1. NiPdPtCu [P4mm]: r2SCAN avg. Bader vol. (Ni) 10.1 Å^3, avg. Bader vol. (Pd) 15.4 Å^3, avg. Bader vol. (Pt) 16.6 Å^3, avg. Bader vol. (Cu) 10.7 Å^3
2. Ba₂PdCuSn₄ [Amm2]: r2SCAN average QTAIM charge of Ba 1.25 e, average QTAIM charge of Pd -0.88 e, average QTAIM charge of Cu -0.40 e, average QTAIM charge of Sn -0.31 e
3. EuAgSeF [P4/nmm]: HSE06 calculated smallest direct band-gap energy E_g,dir 1.15 eV; vs measured: band gap = 2.11 eV (powder, diffuse reflectance spectroscopy)
4. CaV₂O₅ [Pmmn]: r²SCAN+U largest magnetic moment from the spin density integrated over an atomic sphere 0.71 μ_B, mean spin splitting ⟨ΔE_s⟩ of the filled bands (topmost 1 eV) 0.003 eV, average spin splitting in the lowest 1 eV of unoccupied states 0.004 eV, E(best non-AM order) − E(best AM order) 0.1 meV per magnetic atom
5. yavapaiite-type BaMo(PO₄)₂: r²SCAN+U electron effective mass 8.80 mₑ
6. ScV(PO4)2 [C2/m]: r²SCAN+U atomic volume 11.2 Å³ per atom
7. In₂Te₃ [Cc]: r²SCAN+rVV10 average QTAIM charge of In 0.80 e, average QTAIM charge of Te -0.54 e
8. Pu₂OSeBr₂ [Pmc2₁]: r²SCAN+rVV10 intralayer electron effective mass 12 mₑ, m*_DOS (electrons) 11 mₑ, CB effective density of states at 300 K 8.7e+20 cm⁻³, energy distance to the next-lowest conduction band with the same spin orientation 0.00 eV, spin splitting between the conduction band edges 0.93 eV, hole effective mass 13 mₑ
9. Eu₃Sc₂O₇ [Cmc2₁], europium-151 Mössbauer spectra: r2SCAN average Mössbauer isomer shift (IS) referenced to EuF₃ -2.9 mm/s
10. NaHgPO₄ [Cmcm]: HSE06 calculated bandgap 3.32 eV
11. Ti5Fe7 [P-3m1]: r2SCAN DOS at the Fermi level 0.60 per eV per atom
12. Pd6PtCu5 [Cmmm]: r2SCAN N_4d(E_F) of Pd in states/(eV·Pd atom) 0.80, N_5d(E_F) of Pt in states/(eV·Pt atom) 1.33, N_3d(E_F) of Cu in states/(eV·Cu atom) 0.26
13. RhPt3B2 [Pm]: r2SCAN (remark: metallic, and in good metals electrons carry most of the heat) ratio of bulk modulus to shear modulus 5.31, longitudinal acoustic velocity 4.48 km s⁻¹, v_t 1.74 km s⁻¹, v_m 1.97 km s⁻¹, Debye temperature (Θ_D) 251 K, theoretical minimum κ_L 0.81 W/m·K
14. Ce₂YNi₂Si₂ [R3̄m]: r2SCAN silicon electric field gradient (V_zz) 2.59 ×10²¹ V/m², η of the EFG at Si 0.00
15. YCoSn₂ [Immm]: r2SCAN atomic volume 21.4 Å³ per atom
16. La₂MgCu₄Al₃ [P4̄m2]: r2SCAN Im ε_inter at ħω = 0.5 eV 97, Im ε_inter at ħω = 0.75 eV 53, Im ε_inter at ħω = 1 eV 35, Im ε_inter at ħω = 1.25 eV 27, Im ε_inter at ħω = 1.5 eV 18, Im ε_inter at ħω = 2 eV 12
17. Pd6Zn [R-3m]: r2SCAN Pd–Zn nearest-neighbor distance 2.63 Å, Pd–Pd nearest-neighbor distance 2.65 Å
18. Hf₅In₂Al [I4/mmm]: r2SCAN modulus of elasticity in shear 51.4 GPa, Young's modulus 133 GPa, Poisson's coefficient ν 0.29, volumetric mass density 11.4 g cm⁻³, bulk modulus 108 GPa, universal anisotropic index 2.3
19. BaAgIn₂ [R3m]: r2SCAN lightness in the CIE L*a*b* color space 73, a* coordinate in CIELAB color space 6, CIELAB yellow-blue coordinate b* -3, CIELAB chroma C* 7
20. HfPd₆Te [P4/mmm]: r2SCAN R(450 nm) 52 %, R(550 nm) 51 %, R(633 nm) 49 %, R(650 nm) 48 %
21. SrMgIn₄ [Immm]: r2SCAN absolute value of the nuclear quadrupole coupling constant of magnesium 5.07 MHz, highest NQR transition frequency for Mg 1.34 MHz, indium electric field gradient (V_zz) 3.70 ×10²¹ V/m², η of the EFG at In 0.13, absolute value of the nuclear quadrupole coupling constant of indium 69.0 MHz, highest NQR transition frequency for In 11.5 MHz
22. Hf₅VN₆ [C2/m]: r2SCAN 44 component of the elastic stiffness tensor in Voigt notation 199 GPa, 55 component of the elastic stiffness tensor in Voigt notation 201 GPa, 66 component of the elastic stiffness tensor in Voigt notation 168 GPa, 15 component of the elastic stiffness tensor in Voigt notation -42.4 GPa, 25 component of the elastic stiffness tensor in Voigt notation 44.6 GPa, 35 component of the elastic stiffness tensor in Voigt notation -1.5 GPa
23. Hf₄AgAu [P4/mmm]: r2SCAN density of states at the Fermi energy including spin-orbit interaction 0.32 per eV per atom
24. Ba₂Mg₇H₁₈ [P1̄]: HSE06 calculated bandgap 4.89 eV
25. Bi₂ZnMnO₆ [R3]: r²SCAN+U m*_DOS (electrons) 1.4 mₑ, CB effective density of states at 300 K 4.2e+19 cm⁻³, energy distance to the next-lowest conduction band with the same spin orientation 0.72 eV, hole effective mass 3.0 mₑ, m*_DOS,h 4.2 mₑ, N_v at 300 K 2.2e+20 cm⁻³
26. Li₂PtGa₂ [R3̄m]: r2SCAN N_5d(E_F) of Pt in states/(eV·Pt atom) 0.19, N_4s(E_F) of Ga in states/(eV·Ga atom) 0.043, N_4p(E_F) of Ga in states/(eV·Ga atom) 0.39
27. Cu₅Cr₂O₁₀ [P1̄]: r²SCAN+U atomic volume 11.9 Å³ per atom
28. RbTl₂VSe₄ [I4̄2m]: r²SCAN+rVV10 VB1–VB2 splitting 0.19 eV
29. Ag₃SCl [P2₁]: r2SCAN energy above the convex hull 15 meV atom⁻¹, atomisation energy per atom 2.90 eV/atom, volumetric mass density 5.99 g cm⁻³
30. Y₄PtPS₂ [P2/m]: r2SCAN average QTAIM charge of Y 1.81 e, average QTAIM charge of Pt -2.09 e, average QTAIM charge of P -1.99 e, average QTAIM charge of S -1.58 e
31. K₆Br₃Cl₂F [C2/m]: r²SCAN+rVV10 shifted to the HSE06 gap photon energy at which the direct absorption coefficient reaches 1 μm⁻¹ 5.72 eV, calculated onset–gap separation (E_onset − E_gap) 0.04 eV, photon energy at which the direct absorption coefficient reaches 10 μm⁻¹ 7.09 eV, coefficient of direct absorption for 589 nm light 0.00 per μm, photovoltaic efficiency limit of a 0.5 μm film from direct optical transitions 0.0 %
32. CaNiTi(PO4)3 [R3c]: r²SCAN+U d ln M/d ln V 2.16, bulk modulus 121 GPa